DFT results

According to LDA, monoclinic WMoO6 [Pm] (biaxially strained by +2% in the (001) plane, cell otherwise fixed) has a computed Eg of 1.5 eV.
According to HSEsol, a two-dimensional crystal of GeSb2Se4 (-2% in-plane uniaxial strain perpendicular to the shortest lattice vector) (remark: doubtful: the step to a band edge, which was taken from another method's bands, may not hold here) has a VBM depth below vacuum of 5.0 eV.
In experiments on SnO2 (P42/mnm), the volume is 11.92 Å³/atom (diffraction). At the LDA level, SnO2 [P-3m1] shows a volume per atom of 13 Å³/atom.
At the GGA-PBE level, orthorhombic Mn3CoNi8 [Pmmm] shows an average DOS within approximately ±0.4 eV of the Fermi level of 1.076 states/eV per atom, a spin polarisation near the Fermi level of 14.77 % and a maximum atom-resolved spin moment of 3.047 μB.
At the GGA-PBEsol level, rhombohedral CoNiO2 [R-3m] shows an average DOS within approximately ±0.2 eV of the Fermi level of 0.606 states/eV per atom, a Fermi velocity averaged over the Fermi surface of 1.438 10⁵ m/s, a spin polarisation near the Fermi level of -99.15 % and a maximum atom-resolved spin moment of 2.304 μB.
At the MACE-MPA-0 (machine-learned potential) level, rhombohedral Sc2LuAlO6 [R3] shows a lowest optical-branch frequency at the BZ center (negative for an imaginary mode) of 158.4 cm^-1.
At the vdW-DF-C09 level, trigonal ZnNiBi2 [P-3m1] shows a volume per atom of 22 Å³/atom.
According to revPBE, trigonal TaWSSe3 [P3m1] (biaxially strained by +1.5% in the (0001) plane, cell otherwise fixed) has a computed Eg of 0.0 eV.
According to r²SCAN, orthorhombic CuInSSe [Pmm2] has a volume per atom of 23 Å³/atom.
Measurements on unstrained Os (P63/mmc) find a volume of 13.99 Å³/atom (diffraction). At the PET-OMat-S (machine-learned potential) level, hexagonal close-packed Os ((0001) biaxial strain, ε = +2.25%) shows a volume per atom of 15 Å³/atom.
According to HSE06, a two-dimensional crystal of PbS has a computed Eg^dir of 2.924 eV.
According to GGA-PBEsol, tetragonal CoPt2Si6 [I4/mmm] has an average DOS within approximately ±0.2 eV of the Fermi level of 0.167 states/eV per atom.
According to GGA-PBE, rhombohedral TiSiC2 [R3m] (-1% uniaxial strain parallel to [0001]) has a mean lateral strain ε_lat of 0.221 %.
According to GGA-PBE, tetragonal GeScSbSe2Te2 [I-4m2] (+1.2% uniaxial strain parallel to [001]) has an energy relative to the unstrained structure of 1.355 meV atom⁻¹ and a uniaxial stress (+ tensile, − compressive) of 1.252 GPa.
According to SevenNet-0 (machine-learned potential), trigonal MgCdZn2O4 [P3m1] (10% unlike-species pairs, P3m1 ordering) has a volume per atom of 13 Å³/atom.
According to GFN1-xTB (tight binding), 1T-WS2 (at p = 1 GPa) has an average DOS within approximately ±0.2 eV of the Fermi level of 0.368 states/eV per atom, a Fermi velocity averaged over the Fermi surface of 4.481 10⁵ m/s and an enthalpy difference with respect to the 2H (trigonal prismatic) structure of 257.0 meV atom⁻¹.
At the PBEsol0 level, hexagonal CaCdAsBr [P-6m2] (keeping the CaCdAsCl lattice) shows a computed Eg of 1.4 eV.
At the LDA level, trigonal TiCoNiSi6 [P3m1] (at p = 2.5 GPa) shows an average DOS within approximately ±0.2 eV of the Fermi level of 0.266 states/eV per atom.
According to vdW-DF, tetragonal NaKMnF4 [I4mm] has a net magnetic moment μ of 0.7 Bohr magnetons per atom.
At the SevenNet-0+D3(BJ) (machine-learned potential) level, cubic MgZnGa4O8 [F-43m] (remark: without LO-TO splitting) shows a top zone-centre optical mode of 678 cm^-1.
At the HSE06 level, rhombohedral Pb2STe [R-3m] shows a computed Eg of 0.8 eV.
In experiments on unstrained Sb2SeTe2 (R-3m), the volume is 30.32 Å³/atom (302 K, diffraction). According to LDA, tetradymite-type Sb2SeTe2 [R-3m] (+1.5% uniaxial strain along [11-20]) has a volume per atom of 30 Å³/atom.
Experiment gives unstrained GeO2 (rutile, P42/mnm) a band gap of 4.6 eV. According to HSE06+D3(BJ), rutile GeO2 [P42/mnm] (-0.75% uniaxial strain parallel to [110]) has a computed Eg^dir of 3.104 eV.
According to r²SCAN, PtCu [P3m1] (+2.25% biaxial strain in the (0001) plane, other dimensions held) has a mean nearest-neighbor separation of 2.612 Å, a shortest Pt–neighbor distance in the first coordination shell of 2.647 Å and a d_max from Pt to its first coordination shell of 2.920 Å.
In experiments on Si0.75Ge0.25 (diamond-type random alloy, Fd-3m), the highest zone-centre phonon is 502 cm⁻¹ (film, 300 K, Raman scattering). According to PET-OMat-S (machine-learned potential), trigonal GeSi3 [P3m1] (biaxially strained by +2% in the (10-10) plane, cell otherwise fixed) (remark: without LO-TO splitting) has a top zone-centre optical mode of 467 cm^-1.
At the GGA-PBEsol level, rhombohedral AuBiAsCl [R3m] shows an average DOS within approximately ±0.2 eV of the Fermi level of 0.640 states/eV per atom and a Fermi velocity averaged over the Fermi surface of 4.497 10⁵ m/s.
According to GGA-PBEsol, SrSc2SnO6 [R32] has an effective mass of electrons of 0.39 mₑ.
According to LDA, rock-salt GaAs [Fm-3m] has an average DOS within approximately ±0.2 eV of the Fermi level of 0.540 states/eV per atom and a Fermi velocity averaged over the Fermi surface of 9.764 10⁵ m/s.
As measured, GeS2 (I-42d) has a volume of 22.88 Å³/atom (diffraction). At the SevenNet-l3i5 (machine-learned potential) level, GeS2-II shows a volume per atom of 25 Å³/atom.
At the GGA-PBEsol level, monoclinic Ca2TiPtO6 [C2/m] ((010) biaxial strain, ε = +0.5%) shows a d_max from Ti to its first coordination shell of 2.013 Å and an out-of-plane strain ε⊥ for the (010) orientation of -0.206 %.
At the GGA-PBEsol level, tetragonal AgBi [P4/mmm] shows a volume per atom of 23 Å³/atom.
According to GGA-PBEsol, rhombohedral AgNaCl2 [R-3m] (keeping the AgCuCl2 lattice) has a mean nearest-neighbor separation of 2.610 Å and a mean distance d_avg of the 6 nearest atoms from the Na site of 2.604 Å.